Simulation summary

## CsKHfO3 in I4mm
r2SCAN results
formation energy: -2.62 eV per atom

## Ni6SnTe2 in I4mm
r2SCAN results
formation energy: -0.14 eV per atom

## KLuBeS3 in Cmcm
r²SCAN+rVV10 results
formation energy: -1.80 eV per atom

## KBeSb in P63/mmc
r2SCAN results
formation energy: -0.36 eV per atom

## KPbLaF6 in P-6
r²SCAN+rVV10 results
formation energy: -3.58 eV per atom

## Th2Au2Zn in P4/mbm
r2SCAN results
formation energy: -0.57 eV per atom

## Sb2O3 in R3m
r2SCAN results
formation energy: -1.27 eV per atom
lab value: Sb4O6 (solid I): formation enthalpy -1417.1 kJ/mol (298 K)

## Ge3Si in P3m1
r²SCAN+rVV10 results
formation energy: 0.03 eV per atom

## O4-type LiCoO2
r2SCAN results
formation energy: -1.71 eV per atom
lab value: LiCoO2 (R-3m): formation enthalpy -678.1 kJ/mol (powder, 298 K, high-temperature oxide melt drop solution calorimetry)

## Tl2In in I4/mmm
r2SCAN results
formation energy: 0.01 eV per atom

## GeH in P63/mmc
HSE06+D3 results
formation energy: 0.15 eV per atom

## Rb2Na5CaH4 in P4/mmm
r2SCAN results
formation energy: -0.22 eV per atom

## Li2Ba3CuAs3 in P-6m2
PBE results
formation energy: -0.91 eV per atom

## Li6AuZn in Pm-3
r2SCAN results
formation energy: -0.21 eV per atom

## RbNaAu in Pnma
r2SCAN results
formation energy: -0.22 eV per atom

## NaIr2B2 in Fddd
r2SCAN results
formation energy: -0.40 eV per atom

## ThCr2Si2-type LaCo2Si2 in I4/mmm
r2SCAN results
formation energy: -0.65 eV per atom

## Cs3GaF6 in I4/m
r2SCAN results
formation energy: -3.04 eV per atom

## Na3Ga3S4 in C2/m
r2SCAN results
formation energy: -0.96 eV per atom

## Cs3In4Bi4 in I4/mmm
r²SCAN+rVV10 results
formation energy: -0.38 eV per atom

## K2BeSiS4 in C2
r2SCAN results
formation energy: -1.27 eV per atom

## Na3Sm2(BO3)3 in C2
r2SCAN results
formation energy: -2.88 eV per atom

## DyReSi2 in Cmcm
r2SCAN results
formation energy: -0.56 eV per atom

## Pb2TmSbO6 in C2/c
r2SCAN results
formation energy: -2.11 eV per atom

## Li2IrPd in P-6m2
r2SCAN results
formation energy: -0.32 eV per atom

## TiV4B4P3 in P3m1
r²SCAN+rVV10 results
formation energy: -0.94 eV per atom

## CsNb6Se8 in P-3
r²SCAN+rVV10 results
formation energy: -1.11 eV per atom

## CsKCl2F2 in P4/mmm
r2SCAN results
formation energy: -1.98 eV per atom

## Hg2PO3F in P1
vdW-DF3-opt2 results
formation energy: -1.55 eV per atom

## Cu2OF3 in R-3
r2SCAN results
formation energy: -1.38 eV per atom

## Cu2InCrSe4 in Pm
r2SCAN results
formation energy: -0.49 eV per atom

## GaAlCl4 in Pnna
r²SCAN+rVV10 results
formation energy: -1.52 eV per atom